Benchmark for Sb2CNS3F11 (P-1)

Volume
- experiment: 17.04 Å³/atom (123 K, diffraction)
- calculated, r2SCAN+rVV10: 16.08 Å³/atom